Computed values

DD-RSH-CAM gives triclinic LiBeBO₃ (space group P1̄, triclinic) a computed excess of the smallest direct bandgap over the fundamental bandgap at the DD-RSH-CAM level of 0.16 eV.

r2SCAN predicts that cubic CsW₂O₆ (space group Fd3̄m, cubic) has a largest atomic magnetic moment of 0.23 μ_B, a magnetization of 0.08 T and a lowest energy among non-FM spin configurations, referenced to FM of 11 meV per magnetic atom.

r2SCAN predicts that rhombohedral Zr₆CN₃ (space group R3, rhombohedral) has an atomic volume of 14.7 Å³ per atom.

the study of a defect in HSE06 (with r²SCAN's lattice and size correction) gives interstitial Pd in Al2SbP (space group I-42d) a HSE06 donor ionization energy of 1.66 eV and a HSE06 depth of the defect's deepest level from the nearer band edge of 0.17 eV.

G0W0 with spin-orbit coupling predicts that monoclinic Ba₂BiTaO₆ has a computed energy band gap of 3.27 eV. When Ba2BiTaO6 (R-3) is measured, the band gap is 3.2 eV (film, 40 nm, optical absorption).

HSE06 gives monoclinic Ba₂ZnO₃ (space group C2/c, monoclinic) a computed energy band gap of 4.48 eV.

r2SCAN predicts that the (101) surface of Gd2PdAl3 (space group P21/m) has a γ_surf of 1.15 J/m^2.

r2SCAN predicts that tetragonal Sr₂Ca₂Bi₂O (space group I4/mmm, tetragonal) has an E_f of -1.78 eV/atom.